{"formula": "Cs2AgScCl6", "sg": "P4/mmm, #123", "case": "+1.5% (001) biaxial strain", "xc": "PBEsol", "volume [Å³/atom]": 28.9}
{"formula": "ordered Rb0.5K0.5AlH4", "sg": "Cmmm, #65", "xc": "rVV10", "volume [Å³/atom]": 12.1}
{"formula": "copper(II) oxide", "sg": "P63mc, #186", "xc": "PBEsol", "density of states within about 0.2 eV of the Fermi level [states/eV per atom]": 1.113, "mean Fermi velocity [10⁵ m/s]": 2.293}
{"formula": "ordered Mg0.5Zn0.5S", "sg": "R-3m, #166", "xc": "PBE", "volume [Å³/atom]": 17.2}
{"formula": "ScInGaN3", "sg": "Cm, #8", "case": "-0.8% (100) biaxial strain", "xc": "PBEsol", "energy relative to the unstrained cell [meV/atom]": 1.542, "mean in-plane stress, positive in tension [GPa]": -2.017}
{"formula": "α-quartz-type carbon dioxide", "case": "at p = 7.5 GPa", "xc": "GW (G₀W₀@PBEsol)", "calculated band gap [eV]": 9.19}
{"formula": "ZrSSe", "sg": "C2/m", "xc": "PBE+D3(BJ)", "volume [Å³/atom]": 23.1}
{"formula": "ordered Hf0.5Zr0.5Br1.5Cl1.5", "sg": "P31m, #157", "case": "at p = 1 GPa", "xc": "PBE+D3(BJ)", "lattice constant a [Å]": 6.415, "lattice constant c [Å]": 6.032, "density [g/cm³]": 4.756, "mean distance to the nearest neighbour [Å]": 2.569, "shortest distance from Hf to its first shell of neighbours [Å]": 2.510, "longest distance from Hf to its first shell of neighbours [Å]": 3.057}
{"formula": "In5AlP2As4", "sg": "Pm, #6", "xc": "PET-MAD-S 1.6 (machine-learned potential)", "shear modulus (Hill average) [GPa]": 28.67, "Young's modulus (Hill average) [GPa]": 74.31, "Poisson's ratio (Hill average)": 0.296, "Vickers hardness (empirical estimate) [GPa]": 4.330, "longitudinal speed of sound in a polycrystal [km/s]": 4.434, "transverse speed of sound in a polycrystal [km/s]": 2.388}
{"formula": "Al2PSb", "sg": "Cm", "xc": "LDA", "calculated band gap [eV]": 0.00}
{"formula": "rock-salt calcium selenide", "sg": "Fm-3m, #225", "case": "+0.75% [110] uniaxial strain", "xc": "SCAN", "calculated smallest direct gap [eV]": 3.437, "experiment": "unstrained CaSe (Fm-3m): smallest direct gap = 4.9 eV (at an unstated temperature)"}
{"formula": "SnMoS2Se2", "sg": "Cm, #8", "xc": "LDA", "remark": "doubtful", "density of states within about 0.2 eV of the Fermi level [states/eV per atom]": 0.368}
{"formula": "NiAs-type SnCu", "case": "+0.5% [0001] uniaxial strain", "xc": "PBEsol+D3(BJ)", "density of states within about 0.2 eV of the Fermi level [states/eV per atom]": 0.321, "mean Fermi velocity [10⁵ m/s]": 11.16}
{"formula": "NbCu", "sg": "P4/mmm, #123", "xc": "PBEsol", "elastic Debye temperature [K]": 350.8}
{"formula": "α-Si3N4", "sg": "P31c", "xc": "PET-OMat-S+D3(BJ) (machine-learned potential)", "volume [Å³/atom]": 10.5, "experiment": "volume = 10.49 Å³/atom (diffraction)"}
{"formula": "Ga2NP", "sg": "P-4m2, #115", "xc": "PBEsol", "elastic constant C44 [GPa]": 84.31}
{"formula": "Ag2ClBr", "sg": "R-3m", "case": "-3% biaxial strain in the (0001) plane", "xc": "PBE", "strain normal to the (0001) plane [%]": 4.351}
{"formula": "MnCoS", "sg": "P4/nmm", "xc": "PBEsol", "volume [Å³/atom]": 13.3}
{"formula": "nickel", "sg": "Fm-3m, #225", "xc": "PBEsol", "density of states within about 0.2 eV of the Fermi level [states/eV per atom]": 1.616, "mean Fermi velocity [10⁵ m/s]": 2.942, "spin polarisation near the Fermi level [%]": -79.19, "shear modulus (Hill average) [GPa]": 110.7, "Young's modulus (Hill average) [GPa]": 286.5, "elastic constant C11 [GPa]": 323.4, "experiment": "shear modulus = 77 GPa (approximate), Young's modulus = 205 GPa (bulk), C11 = 250.8 GPa (fcc, single crystal, 300 K)"}
{"formula": "4H-Si", "sg": "P63/mmc", "xc": "PBEsol", "elastic Debye temperature [K]": 621.0, "experiment": "Si (phase not stated): Debye temperature = 645 K (low-temperature value)"}
{"formula": "FeSi-type PtAl", "case": "at p = 8 GPa", "xc": "r2SCAN", "lattice constant a [Å]": 4.820, "density [g/cm³]": 13.18, "mean distance to the nearest neighbour [Å]": 2.575, "shortest distance from Pt to its first shell of neighbours [Å]": 2.575, "longest distance from Pt to its first shell of neighbours [Å]": 2.591, "change in volume [%]": -3.518, "experiment": "PtAl (FeSi type, P213) at ambient pressure: a = 4.863 Å (powder XRD with LaB6 standard); PtAl (P213) at ambient pressure: density = 12.8 g/cm³ (X-ray)"}
{"formula": "Ba2SnZrO6", "sg": "P4/mmm, #123", "xc": "PBEsol", "volume [Å³/atom]": 14.4}
{"formula": "Cs2LiSbI6", "sg": "Fm-3m, #225", "xc": "SevenNet-0 (machine-learned potential)", "remark": "without LO-TO splitting", "highest zone-center phonon [cm-1]": 153}
{"formula": "SnBiF", "sg": "P-6m2", "case": "on the lattice of SnSbF", "xc": "WC", "density of states within about 0.2 eV of the Fermi level [states/eV per atom]": 0.466, "mean Fermi velocity [10⁵ m/s]": 7.353}